First-principles data

When Y2Pd4InSn3 (P-4m2) is calculated with DFT (r2SCAN), the unscreened plasma energy of free electrons is 4.99 eV, the least unscreened plasma energy over polarisations is 4.65 eV, the lowest plasmon is 12.77 eV, the plasmonic quality −ε1/ε2 at 633 nm is 0.49, the sunlight absorbed by an opaque piece is 40 % and the daylight through a 10 nm film is 40 %.

We ran DFT (r2SCAN) on orthorhombic Pd3AgS (No. 28) and found that its unscreened plasma energy of free electrons is 3.26 eV, its least unscreened plasma energy over polarisations is 2.86 eV, its sunlight absorbed by an opaque piece is 50 %, its daylight through a 10 nm film is 37 %, its width of hyperbolic range is 0.00 eV and its mean interband ε2 from 800 to 2500 nm is 23.

When hexagonal AlTi3N2 (No. 194) is calculated with DFT (r2SCAN), the unscreened plasma energy of free electrons is 2.72 eV, the least unscreened plasma energy over polarisations is 2.45 eV, the lowest plasmon is 15.86 eV, the plasmonic quality −ε1/ε2 at 633 nm is 0.09, the sunlight absorbed by an opaque piece is 41 % and the daylight through a 10 nm film is 21 %.

We ran DFT (r2SCAN) on hexagonal Y2ScGa6 (No. 191) and found that its unscreened plasma energy of free electrons is 4.69 eV, its least unscreened plasma energy over polarisations is 4.10 eV, its lowest plasmon is 14.20 eV, its sunlight absorbed by an opaque piece is 49 %, its daylight through a 10 nm film is 26 % and its width of hyperbolic range is 0.00 eV.

We ran DFT (r2SCAN) on hexagonal Zr6RhAl2 (No. 189) and found that its unscreened plasma energy of free electrons is 3.74 eV, its least unscreened plasma energy over polarisations is 2.37 eV, its lowest plasmon is 15.62 eV, its sunlight absorbed by an opaque piece is 42 %, its daylight through a 10 nm film is 21 % and its width of hyperbolic range is 0.00 eV.

We ran DFT (r2SCAN) on hexagonal La3IrPt2Sn3 (No. 189) and found that its unscreened plasma energy of free electrons is 2.77 eV, its least unscreened plasma energy over polarisations is 2.38 eV, its lowest plasmon is 13.66 eV, its sunlight absorbed by an opaque piece is 51 %, its daylight through a 10 nm film is 26 % and its width of hyperbolic range is 0.00 eV.

We ran DFT (r2SCAN) on orthorhombic YSc4Se5 (No. 71) and found that its unscreened plasma energy of free electrons is 5.67 eV, its least unscreened plasma energy over polarisations is 5.58 eV, its lowest plasmon is 2.54 eV, its width of clear window above plasmon is 0.00 eV, its plasmonic quality −ε1/ε2 at 633 nm is 1.4 and its sunlight absorbed by an opaque piece is 37 %.

When tetragonal Cu2GaSnTe4 (No. 121) is calculated with r2SCAN+rVV10, the unscreened plasma energy of free electrons is 2.35 eV, the least unscreened plasma energy over polarisations is 0.96 eV, the lowest plasmon is 15.44 eV, the interband onset is 0.65 eV, the sunlight absorbed by an opaque piece is 65 % and the daylight through a 10 nm film is 43 %.

When Ba2Pd4InSb3 (P-4m2) is calculated with DFT (r2SCAN), the unscreened plasma energy of free electrons is 4.09 eV, the least unscreened plasma energy over polarisations is 2.69 eV, the lowest plasmon is 11.85 eV, the plasmonic quality −ε1/ε2 at 633 nm is 0.59, the sunlight absorbed by an opaque piece is 43 % and the daylight through a 10 nm film is 53 %.

When monoclinic LaMg11Zn (No. 12) is calculated with DFT (r2SCAN), the unscreened plasma energy of free electrons is 4.23 eV, the least unscreened plasma energy over polarisations is 3.46 eV, the lowest plasmon is 11.01 eV, the plasmonic quality −ε1/ε2 at 633 nm is 1.1, the sunlight absorbed by an opaque piece is 24 % and the daylight through a 10 nm film is 21 %.

When monoclinic Ca3Cu4Si2 (No. 12) is calculated with DFT (r2SCAN), the unscreened plasma energy of free electrons is 3.28 eV, the least unscreened plasma energy over polarisations is 1.83 eV, the lowest plasmon is 12.62 eV, the plasmonic quality −ε1/ε2 at 633 nm is 0.13, the sunlight absorbed by an opaque piece is 42 % and the daylight through a 10 nm film is 30 %.

When rhombohedral Sc4Ir2Cu (No. 166) is calculated with DFT (r2SCAN), the unscreened plasma energy of free electrons is 4.11 eV, the least unscreened plasma energy over polarisations is 3.92 eV, the lowest plasmon is 12.44 eV, the sunlight absorbed by an opaque piece is 49 %, the daylight through a 10 nm film is 31 % and the width of hyperbolic range is 0.00 eV.

We ran DFT (r2SCAN) on hexagonal Sc6RhAl2 (No. 189) and found that its unscreened plasma energy of free electrons is 2.68 eV, its least unscreened plasma energy over polarisations is 1.74 eV, its lowest plasmon is 13.36 eV, its plasmonic quality −ε1/ε2 at 633 nm is 0.14, its sunlight absorbed by an opaque piece is 46 % and its daylight through a 10 nm film is 37 %.

When rhombohedral Zr3TaS8 (No. 166) is calculated with r2SCAN+rVV10, the unscreened plasma energy of free electrons is 2.48 eV, the least unscreened plasma energy over polarisations is 1.55 eV, the lowest plasmon is 0.95 eV, the width of clear window above plasmon is 0.74 eV, the sunlight absorbed by an opaque piece is 68 % and the daylight through a 10 nm film is 38 %.

When Ti5Re4Ga (P4/mmm) is calculated with DFT (r2SCAN), the unscreened plasma energy of free electrons is 4.92 eV, the least unscreened plasma energy over polarisations is 3.07 eV, the lowest plasmon is 14.60 eV, the sunlight absorbed by an opaque piece is 43 %, the daylight through a 10 nm film is 19 % and the width of hyperbolic range is 0.00 eV.

We ran DFT (r2SCAN) on TiAgAuZn (F-43m) and found that its unscreened plasma energy of free electrons is 3.75 eV, its lowest plasmon is 11.72 eV, its interband onset is 0.32 eV, its sunlight absorbed by an opaque piece is 48 %, its daylight through a 10 nm film is 35 % and its mean interband ε2 from 800 to 2500 nm is 34.

When monoclinic Pt6BBi2 (No. 12) is calculated with DFT (r2SCAN), the unscreened plasma energy of free electrons is 3.45 eV, the least unscreened plasma energy over polarisations is 3.33 eV, the lowest plasmon is 13.28 eV, the sunlight absorbed by an opaque piece is 39 %, the daylight through a 10 nm film is 14 % and the width of hyperbolic range is 0.00 eV.

We ran DFT (r2SCAN) on cubic Sr2MgAl (No. 225) and found that its unscreened plasma energy of free electrons is 4.05 eV, its lowest plasmon is 10.06 eV, its plasmonic quality −ε1/ε2 at 633 nm is 0.27, its sunlight absorbed by an opaque piece is 39 %, its daylight through a 10 nm film is 27 % and its mean interband ε2 from 800 to 2500 nm is 21.

We ran DFT (r2SCAN) on Ti (Ibam) and found that its unscreened plasma energy of free electrons is 2.18 eV, its least unscreened plasma energy over polarisations is 1.68 eV, its lowest plasmon is 9.37 eV, its sunlight absorbed by an opaque piece is 40 %, its daylight through a 10 nm film is 16 % and its width of hyperbolic range is 0.00 eV. Experimentally, Ti (P63/mmc) has a plasma energy of 2.52 eV (Drude fit by eye to infrared optical constants).

When orthorhombic ZnIn2GaSn2 (No. 72) is calculated with DFT (r2SCAN), the unscreened plasma energy of free electrons is 6.69 eV, the least unscreened plasma energy over polarisations is 6.36 eV, the lowest plasmon is 12.33 eV, the plasmonic quality −ε1/ε2 at 633 nm is 0.85, the sunlight absorbed by an opaque piece is 21 % and the daylight through a 10 nm film is 10 %.

We ran DFT (r2SCAN) on orthorhombic NbFeCoIr (No. 47) and found that its unscreened plasma energy of free electrons is 4.58 eV, its least unscreened plasma energy over polarisations is 4.37 eV, its lowest plasmon is 9.16 eV, its sunlight absorbed by an opaque piece is 39 %, its daylight through a 10 nm film is 8 % and its width of hyperbolic range is 0.00 eV.

When Ti2RhPd5 (Pbam) is calculated with DFT (r2SCAN), the unscreened plasma energy of free electrons is 3.36 eV, the least unscreened plasma energy over polarisations is 3.19 eV, the lowest plasmon is 9.21 eV, the sunlight absorbed by an opaque piece is 38 %, the daylight through a 10 nm film is 9 % and the width of hyperbolic range is 0.00 eV.

We ran r2SCAN+rVV10 on rhombohedral Y8IrGe3Te4 (No. 166) and found that its unscreened plasma energy of free electrons is 1.65 eV, its lowest plasmon is 14.92 eV, its sunlight absorbed by an opaque piece is 60 %, its daylight through a 10 nm film is 42 %, its width of hyperbolic range is 0.00 eV and its mean interband ε2 from 800 to 2500 nm is 14.

We ran DFT (r2SCAN) on tetragonal Y3CBi (No. 127) and found that its unscreened plasma energy of free electrons is 3.77 eV, its least unscreened plasma energy over polarisations is 3.57 eV, its lowest plasmon is 14.60 eV, its plasmonic quality −ε1/ε2 at 633 nm is 0.02, its sunlight absorbed by an opaque piece is 52 % and its daylight through a 10 nm film is 50 %.

We ran DFT (r2SCAN) on rhombohedral Ba2Mg12In5 (No. 166) and found that its unscreened plasma energy of free electrons is 3.43 eV, its least unscreened plasma energy over polarisations is 3.10 eV, its lowest plasmon is 10.42 eV, its plasmonic quality −ε1/ε2 at 633 nm is 0.86, its sunlight absorbed by an opaque piece is 25 % and its daylight through a 10 nm film is 19 %.

We ran DFT (r2SCAN) on monoclinic La2PtSn2 (No. 12) and found that its unscreened plasma energy of free electrons is 2.19 eV, its least unscreened plasma energy over polarisations is 1.73 eV, its lowest plasmon is 12.57 eV, its sunlight absorbed by an opaque piece is 51 %, its daylight through a 10 nm film is 26 % and its width of hyperbolic range is 0.00 eV.

When Sc2AuAs (Cmcm) is calculated with DFT (r2SCAN), the unscreened plasma energy of free electrons is 3.13 eV, the least unscreened plasma energy over polarisations is 1.21 eV, the lowest plasmon is 14.46 eV, the sunlight absorbed by an opaque piece is 52 %, the daylight through a 10 nm film is 28 % and the width of hyperbolic range is 0.16 eV.

We ran DFT (r2SCAN) on Mg6Ag5Sn (Immm) and found that its unscreened plasma energy of free electrons is 6.17 eV, its least unscreened plasma energy over polarisations is 5.79 eV, its lowest plasmon is 9.72 eV, its plasmonic quality −ε1/ε2 at 633 nm is 1.1, its sunlight absorbed by an opaque piece is 21 % and its daylight through a 10 nm film is 19 %.

We ran DFT (r2SCAN) on orthorhombic Pt5Ga2Al (No. 55) and found that its unscreened plasma energy of free electrons is 3.81 eV, its least unscreened plasma energy over polarisations is 3.34 eV, its lowest plasmon is 18.23 eV, its plasmonic quality −ε1/ε2 at 633 nm is 0.24, its sunlight absorbed by an opaque piece is 40 % and its daylight through a 10 nm film is 22 %.

We ran DFT (r2SCAN) on CaLa2YS4 (P2/m) and found that its unscreened plasma energy of free electrons is 4.31 eV, its least unscreened plasma energy over polarisations is 4.07 eV, its lowest plasmon is 11.82 eV, its plasmonic quality −ε1/ε2 at 633 nm is 0.60, its sunlight absorbed by an opaque piece is 42 % and its daylight through a 10 nm film is 75 %.

We ran DFT (r2SCAN) on tetragonal Sc2Pt4AlSi3 (No. 115) and found that its unscreened plasma energy of free electrons is 4.05 eV, its least unscreened plasma energy over polarisations is 3.98 eV, its lowest plasmon is 19.04 eV, its sunlight absorbed by an opaque piece is 46 %, its daylight through a 10 nm film is 34 % and its width of hyperbolic range is 0.00 eV.

When tetragonal Al8Ge (No. 139) is calculated with DFT (r2SCAN), the unscreened plasma energy of free electrons is 10.46 eV, the least unscreened plasma energy over polarisations is 10.39 eV, the lowest plasmon is 16.38 eV, the plasmonic quality −ε1/ε2 at 633 nm is 1.7, the sunlight absorbed by an opaque piece is 10 % and the daylight through a 10 nm film is 6 %.